Simulation summary

hawleyite (cadmium sulfide) by DFT (PBEsol) → volume per atom 25 Å³/atom; vs experimental value: volume = 24.81 Å³/atom (diffraction)
Rb (Im-3m), at 8 GPa by AM05 → computed VBM–CBM gap 0.0 eV; vs experimental value: Rb (Im-3m) at ambient pressure: band gap = 0 eV (a metal, no gap)
D022 titanium trialuminide (I4/mmm, no. 139) by DFT (PBE) → density of states N(E) averaged over approximately E_F ± 0.2 eV 0.436 states/eV per atom, average v_F 4.607 10⁵ m/s
boron nitride (Fmm2, no. 42) by DFT (r2SCAN) → computed direct band gap 5.170 eV; vs experimental value: BN (hexagonal (layered), P63/mmc): smallest direct gap = 6.42 eV (film, 300 K, photocurrent excitation spectroscopy)
wurtzite indium nitride, +3.6% isotropic strain within the (0001) plane by DFT (PBEsol) → C44 53.63 GPa, energy difference ΔE with respect to the unstrained lattice 28.32 meV atom⁻¹, avg. in-plane stress (+ = tension) 8.017 GPa, Voigt-Reuss-Hill Poisson ratio ν_VRH 0.288, longitudinal wave speed c_L in a polycrystal 5.191 km/s, transverse acoustic velocity v_T in polycrystalline form 2.830 km/s; vs experimental value: InN (P63mc): C44 = 55 GPa (film, grazing-incidence inelastic x-ray scattering)
WMoGe (I-4m2, no. 119) by SevenNet-l3i5 (machine-learned potential) → lowest optical phonon frequency at Γ (imaginary shown as negative) -88.59 cm⁻¹
copper (Fm-3m, no. 225), +3% strain along [111], no Poisson relaxation by DFT (r2SCAN) → phonon-induced electrical resistivity parallel to the basal plane at room temperature 1.840 μΩ cm, phonon contribution to the c-axis resistivity at room temperature 1.941 μΩ cm, dimensionless electron–phonon coupling λ_el-ph 0.136, electron mean free path at room temperature 36.99 nm; vs experimental value: unstrained Cu (Fm-3m): resistivity = 1.673 μΩ cm (bulk), electron–phonon coupling constant = 0.13 (tunnelling)
CuAl5 (P2/m, no. 10) by DFT (PBEsol) (remark: without LO-TO splitting) → highest Γ-point phonon frequency 344 cm⁻¹
ceria (CeO2) (Fm-3m, no. 225) by MS2 → m_h* (harmonic average over directions) 1.401 mₑ
Ta2WRu (P4/mmm, no. 123) by DFT (PBEsol) → ΔE_f -0.3 eV per atom
cubic gallium antimonide by DFT (PBEsol) → longitudinal wave speed c_L in a polycrystal 4.054 km/s, transverse acoustic velocity v_T in polycrystalline form 2.331 km/s, Debye characteristic temperature from elastic data 252.2 K; vs experimental value: longitudinal speed of sound = 4.26 km/s (298 K), transverse speed of sound = 2.52 km/s, Debye temperature = 266 K
ScAl2N3 (I-4m2, no. 119) by DFT (PBEsol) → lowest optical phonon frequency at Γ (imaginary shown as negative) 206.8 cm⁻¹, average ε_∞ 5.564, lattice thermal conductivity (κ_xx + κ_yy + κ_zz)/3 at room temperature 90.47 W/mK, in-plane (⊥ c) lattice thermal conductivity at room temperature 112.3 W/mK, isotopically pure lattice thermal conductivity κ_pure at room temperature, averaged over x, y and z 90.54 W/mK, n_avg (long-wavelength limit, mean over directions) 2.359
Ti2CuIn (I4/mmm, no. 139) by MACE-MPA-0 (machine-learned potential) → lowest optical phonon frequency at Γ (imaginary shown as negative) 103.4 cm⁻¹
orthorhombic thallium iodide by HSE06@PBE → computed VBM–CBM gap 2.6 eV; vs experimental value: band gap = 2.79 eV
sphalerite zinc telluride by DFT-LDA → incompressibility 56 GPa; vs experimental value: bulk modulus = 51 GPa
4H-ZnS (P63mc) by BLYP → CBM effective mass 0.18 mₑ; vs experimental value: ZnS (phase not stated): electron mass = 0.28 m_e (at Γ)
NaZnSb (P4/nmm), +1% biaxial strain in the (001) plane by DFT (PBEsol) → a-axis length 4.438 Å, length of lattice vector c 7.345 Å, mass per unit volume 4.824 g/cc, mean nearest-neighbor separation 2.905 Å, min. Zn–1NN distance 2.754 Å, longest Zn bond length in the first coordination shell 2.754 Å; vs experimental value: unstrained NaZnSb (tetragonal PbClF (Cu2Sb) type, P4/nmm): a = 4.42, c = 7.478 Å (single crystal, 173 K, single-crystal X-ray diffraction)
HfSiC2 (R3m, no. 160), +1.2% isotropic strain within the (0001) plane by DFT (PBE) (remark: doubtful) → CBM effective mass 0.52 mₑ
hexagonal close-packed rhenium, under 2 GPa pressure by DFT (PBEsol) → a-axis length 2.746 Å, length of lattice vector c 4.437 Å, mass per unit volume 21.34 g/cc, mean nearest-neighbor separation 2.727 Å, min. Re–1NN distance 2.727 Å, longest Re bond length in the first coordination shell 2.746 Å; vs experimental value: Re (P63/mmc) at ambient pressure: density = 21.02 g/cm³ (given as specific gravity); Re (hexagonal, P63/mmc) at ambient pressure: a = 2.76 Å
ordered Mg0.5Zn0.5O (P4/mmm, no. 123), strained +4.5% in shear between [001] and [100] by PET-MAD-S 1.6 (machine-learned potential) → energy difference ΔE with respect to the unstrained lattice 7.092 meV atom⁻¹, τ 5.280 GPa
PtTe (P42/mmc, no. 131) by PET-OMAD-S (machine-learned potential) → volume per atom 26 Å³/atom; vs experimental value: PtTe (P63/mmc): volume = 19.93 Å³/atom (diffraction)
LiMgP (F-43m), on the lattice of LiMgAs by DFT (PBEsol) → mean nearest-neighbor separation 2.664 Å, average P-site bond length (8 nearest neighbors) 2.664 Å
ordered Mg0.5Zn0.5Te (P3m1, no. 156) by PET-OMat-S (machine-learned potential) (remark: without LO-TO splitting) → highest Γ-point phonon frequency 251 cm⁻¹
ZrSiC2 (P3m1, no. 156), +1.2% strain applied along the [11-20] axis by DFT (r2SCAN) → volume per atom 13 Å³/atom